According to r2SCAN, rhombohedral lithium niobate (space group #161) (remark: doubtful: it includes the strain energy of another functional's geometry) has an E_f of -2.71 eV atom⁻¹. Experimentally, it has a formation enthalpy of -1338 kJ/mol.

At the revTPSS level, Sn4SSe5Te2 (space group #156) ((0001) plane strained biaxially by +3%) shows an electronic DOS in a window of about ±0.4 eV centered on the Fermi energy of 0.281 states/eV per atom.

At the PBE level, InAl2AsBi2 (space group #8) shows a calculated E_g of 0.00 eV.

According to r2SCAN, ZnSiO3 (zinc metasilicate) (space group #62) has a hole effective mass (harmonic mean over directions) of 2.086 m_e.

According to Tersoff (force field), SiGe (space group #164) ((11-20) plane strained biaxially by +1.6%) (remark: without LO-TO splitting) has a highest phonon wavenumber at q = 0 (without LO–TO splitting) of 496 1/cm. As measured, Si0.5Ge0.5 (diamond-type random alloy, Fd-3m) has a highest zone-centre phonon of 490 cm⁻¹ (film, 300 K, Raman scattering).

At the PBEsol level, W2PtSi3 (space group #8) shows an E_f of -0.20 eV atom⁻¹.

According to PBE, Cu2BiSb (space group #187) ((0001) plane strained biaxially by -1%) has an electronic DOS in a window of about ±0.2 eV centered on the Fermi energy of 0.419 states/eV per atom, an avg. Fermi velocity v_F of 7.916 10⁵ m/s and an energy relative to the unstrained structure of 2.224 meV/atom.

At the PBEsol level, Fe2Pt3Ni3 (space group #99) ((001) plane strained biaxially by -1%) shows an electronic DOS in a window of about ±0.2 eV centered on the Fermi energy of 0.929 states/eV per atom, a spin polarization around the Fermi energy of -55.04 %, a maximum spin magnetic moment on a single atom of 3.011 μB, an energy relative to the unstrained structure of 2.443 meV/atom and an average in-plane stress (σ_xx + σ_yy)/2 (tensile > 0) of -2.987 GPa.

According to PBEsol, KNbWO6 (space group Imma) (remark: without LO-TO splitting) has a highest phonon wavenumber at q = 0 (without LO–TO splitting) of 943 1/cm.

At the PBE+D3(BJ) level, InGaS2 (space group #187) shows a C13 of 12.17 GPa, a C33 of 38.03 GPa, a C44 of 10.44 GPa and a Poisson's ratio ν_H in the Hill approximation of 0.254.

According to PBEsol, SnGeSi2O8 (space group #6) ((001) plane strained biaxially by +1%) has an energy relative to the unstrained structure of 2.079 meV/atom and an average in-plane stress (σ_xx + σ_yy)/2 (tensile > 0) of 3.780 GPa.

At the MACE-MPA-0 (machine-learned potential) level, auricupride (AuCu3) (pressure: 4 GPa) shows a V/N of 13.2 A^3/atom. As measured, AuCu3 (Pm-3m) at ambient pressure has a volume of 13.08 Å³/atom (diffraction).

At the PET-MAD-S 1.6 (machine-learned potential) level, Ti6CN5 (space group #164) shows a G_H of 160.0 GPa, a Hill Young's modulus E_H of 396.1 GPa, a C11 of 455.8 GPa, a C12 of 139.6 GPa, a C13 of 163.7 GPa and a C33 of 423.8 GPa.

At the PBEsol level, HfNb2N3 (space group #10) (pressure: 5 GPa) shows an electronic DOS in a window of about ±0.4 eV centered on the Fermi energy of 0.398 states/eV per atom.

According to rev-vdW-DF2, h-boron nitride ((0001) plane strained biaxially by +2.4%) (remark: doubtful) has a hole effective mass (harmonic mean over directions) of 0.969 m_e.

According to PBE, RbTiOSe (space group #25) has a magnetic moment per atom of 0.25 Bohr magnetons per atom.